Simulation summary

* spinel Al2HgS4: the RPA on the volume (on PBEsol's orbitals) RPA equilibrium volume 19.54 Å3/atom [measured: Al2HgS4 (I-4): volume = 22.07 Å³/atom (diffraction)]
* As3Pd5Sr (Cmcm): r²SCAN formation energy -0.64 eV per atom
* Ni8O17Rb9 (P1): r²SCAN+U (remark: the magnetic order is undecided) net magnetic moment μ 0.21 μB/atom
* LiCaYF6 (C2/c): r²SCAN net magnetic moment μ 0.00 μB/atom
* F6SiSr (R-3m): GGA-PBE formation energy -3.48 eV per atom
* MnNiO3 (R3c): r²SCAN+U atomic volume 9.4 Å3/atom
* Zn2VO4 (Imma): GGA-PBE maximum local moment m_max 0.71 Bohr magnetons, μ_0M_s 0.00 T, energy by which FM order is favored over the best competing order -26 meV per magnetic atom
* AlH6O12U3 (R-3): r²SCAN+U shear modulus μ 46.5 GPa, Young's modulus E 109 GPa
* CrF6K2Rh (Fm-3m): r²SCAN+U net magnetic moment μ 0.50 μB/atom
* O6ThV2 (P4/mmm): r²SCAN formation energy -3.09 eV per atom
* CoF6Na2 (P-31m): r²SCAN+U ΔE for F2 release 1.25 eV per molecule, mass loss as F2 in the first decomposition step 8.7 %
* AgF5Ni (C2/c): r²SCAN+U formation energy -1.65 eV per atom
* S2Sr3Te (P-3m1), start: r²SCAN: GW (G0W0 from r²SCAN) calculated electronic band gap 3.27 eV
* chalcopyrite GeMnP2: r²SCAN+rVV10 formation energy -0.26 eV per atom
* BiIS (I4/m): r²SCAN atomic volume 46.2 Å3/atom [measured: BiIS (Pnma): volume = 29.62 Å³/atom (diffraction)]
* HgHo3 (Pnma): GGA-PBE atomic volume 29.0 Å3/atom
* Sr5As3H (P63/mcm): r²SCAN+rVV10 atomic volume 27.1 Å3/atom [measured: volume = 27.93 Å³/atom (diffraction)]
* Hg2O3Te (Pma2): DD-r²SCANH with spin-orbit coupling calculated electronic band gap 3.53 eV
* KNi2S3 (R-3m): r²SCAN atomic volume 20.2 Å3/atom
* MnO5V3 (P-1): r²SCAN+U atomic volume 10.8 Å3/atom
* CsCu2Se2 (C2/m): r²SCAN+rVV10 ρ_calc 5.88 g/cm^3, decomposition energy ΔE_d (compound minus competing phases) 24 meV per atom, E_coh per atom 3.53 eV per atom, total DOS at the Fermi energy 0.57 per eV per atom
* AuLaSn (P6_3/mmc): r²SCAN shear modulus μ 36 GPa, Young's modulus E 92 GPa
* MnVO4·H2O (C2/c): r²SCAN ρ_calc 3.12 g/cm^3, decomposition energy ΔE_d (compound minus competing phases) -9 meV per atom, E_coh per atom 4.90 eV per atom
* ReO2Cl2 (I4/mmm): r²SCAN+rVV10 maximum local moment m_max 0.25 Bohr magnetons, μ_0M_s 0.00 T, abs((N_↑ − N_↓)/(N_↑ + N_↓)) at E_F 0.0 %, energy by which FM order is favored over the best competing order -4 meV per magnetic atom
* PbSnF8 (C2/c): r²SCAN+rVV10 net magnetic moment μ 0.00 μB/atom
* Cl4Cs2Yb (I4/mmm): DD-r²SCANH with spin-orbit coupling calculated electronic band gap 4.28 eV
* CrF6Sc (R32): r²SCAN+U ρ_calc 3.33 g/cm^3, decomposition energy ΔE_d (compound minus competing phases) 5 meV per atom
* F12Fe3Li2Ni (P2): r²SCAN+U net magnetic moment μ 0.67 μB/atom
* Ag2O4Rb3 (Cmcm): r²SCAN net magnetic moment μ 0.00 μB/atom
* AlCa2CoO5 (C2): r²SCAN (remark: the magnetic order is undecided) net magnetic moment μ 0.22 μB/atom
* Ba2F6LiNa (R-3): GGA-PBEsol formation energy -3.42 eV per atom
* Li2O2Zn (Cm): HSE net magnetic moment μ 0.00 μB/atom